optB88-vdW run on La3YLu2Sb3Bi3 (Cm) finished: electronic density of states near the Fermi level (within about 0.4 eV) = 0.175 states/eV per atom
DFT-r2SCAN run on CdPb3SeTe3 (R3m) finished: electron effective mass m* = 0.20 mₑ
N12 run on Li2MgZnH6 (R3), at 3 GPa finished: average volume per atom = 8.1 Å3/atom
DFT-PBEsol run on Ti6PdSb (Pm-3) finished: lowest optical phonon frequency at Γ (imaginary shown as negative) = 122.7 cm^-1, e-ph coupling constant = 0.473, conduction-electron mean free path at room temperature = 3.060 nm
DFT-HSE06 run on ZnTiF6 (Fm-3m), +1.5% (001) biaxial strain finished: calculated band gap = 6.66 eV
DFT-r2SCAN run on triclinic Mg2V2O7, -1% (010) biaxial strain finished: average volume per atom = 11.9 Å3/atom [measured: unstrained Mg2V2O7 (P-1): volume = 12.13 Å³/atom (diffraction)]
DFT-HSE06 run on Rb2PdF5 (P4/mmm) finished: lowest optical phonon frequency at Γ (imaginary shown as negative) = 46.53 cm^-1
DFT-HSE06 run on In4GaP5 (I-4) finished: calculated band gap = 1.58 eV [measured: Ga0.2In0.8P (alloy, F-43m): band gap = 1.54 eV (single crystal, 300 K, direct, absorption)]
vdW-DF2 run on Ag2Cu2Al5In3 (Fmm2) finished: average volume per atom = 22.0 Å3/atom
DFT-HSE06 run on Heusler ScCu2In (Fm-3m), +1% (001) biaxial strain finished: calculated band gap = 0.00 eV
DFT-PBEsol run on K2H2S (C2/c) finished: Hill shear modulus = 8.95 GPa, Hill Young's modulus EH = 23.53 GPa, isotropic Poisson ratio (VRH) = 0.315, aggregate compressional wave velocity VP = 4.173 km/s, S-wave velocity of the polycrystalline material = 2.170 km/s
DFT-HSE06 run on Y2Te3 (Fddd) finished: lowest optical phonon frequency at Γ (imaginary shown as negative) = 35.19 cm^-1
DFT-HSE06 run on LiVCoAl (F-43m), +1.2% (001) biaxial strain finished: lowest optical phonon frequency at Γ (imaginary shown as negative) = 216.4 cm^-1
optB88-vdW run on BaSr5Se3Te3 (Cm) (remark: doubtful: it includes the strain energy of another functional's geometry) finished: excess enthalpy over a mechanical mixture of R-3m Ba2SeTe and R-3m Sr2SeTe = 7.909 meV/atom
PET-MAD-S 1.6+D3(BJ) (machine-learned potential) run on TeO2 (Pmc21) finished: average volume per atom = 15.0 Å3/atom [measured: TeO2 (P41212): volume = 14.66 Å³/atom (diffraction)]
PET-MAD-S 1.6 (machine-learned potential) run on FeSi-type RuSi (P213), -3% biaxial strain in the (111) plane (remark: without LO-TO splitting) finished: top zone-centre optical mode = 433 cm^-1